First-principles data

HfVSe3Te (space group P3m1) was studied in PBEsol+DMFT, where its calculated electronic band gap equals 0.00 eV.

Measurements on Gd2Sn2O7 (Fd-3m) find a band gap of 4.9 eV (experimental value quoted from Pei et al.). pyrochlore Gd₂Sn₂O₇ was studied in HSE06, where its calculated electronic band gap equals 4.44 eV.

trigonal SbS (space group P3̄m1) (-1% biaxial strain in the (0001) plane) was studied in rVV10, where its mean atomic volume equals 26.3 Å³ per atom.

Within r2SCAN, BaHfAs2O8 (space group P-3m1) is found to have an average electron effective mass of 0.49 m_0.

Within rVV10, 2Ha-TaSe₂ (+2.4% uniaxial strain along [1-100]) is found to have an electronic density of states near the Fermi level (within about 0.2 eV) of 0.874 states/eV per atom, a strain energy of 5.041 meV atom⁻¹ and a σ (uniaxial, tension positive) of 2.957 GPa.

rhombohedral LiNi₄Sb₂ (space group R3̄m) was studied in HISS (remark: doubtful: it relaxed to a cell whose proportions differ from the given one's by over 8%), where its mean atomic volume equals 15.0 Å³ per atom.

hexagonal LaRhGa (space group P6̄2m) was studied in LDA+U+SOC, where its electronic density of states near the Fermi level (within about 0.2 eV) equals 0.819 states/eV per atom.

Within WC, NbCo4Ti5 (space group P4/mmm) (remark: doubtful: it includes the strain energy of another functional's geometry) is found to have a formation energy of -0.32 eV atom⁻¹.

Within optB86b-vdW, orthorhombic MnSi₆ (space group Cmcm) (remark: doubtful: it includes the strain energy of another functional's geometry) is found to have a formation energy of 0.25 eV atom⁻¹.

B2 RuGa (space group Pm3̄m) was studied in GW (G₀W₀@PBEsol), where its electronic density of states near the Fermi level (within about 0.2 eV) equals 0.855 states/eV per atom and its average electron speed at the Fermi level equals 5.214 10⁵ m/s.

As measured, SiS2 (Ibam) has a formation enthalpy of -250.6 kJ/mol (298 K). hexagonal SiS₂ (space group P6₃/mmc) was studied in PET-MAD-S 1.6 (machine-learned potential) (remark: doubtful: it includes the strain energy of another functional's geometry), where its formation energy equals -0.15 eV atom⁻¹.

Within RS-DDH+SOC, K3Na2AuO2Te (space group P-4m2) (-1% biaxial strain in the (001) plane) is found to have a calculated electronic band gap of 3.45 eV.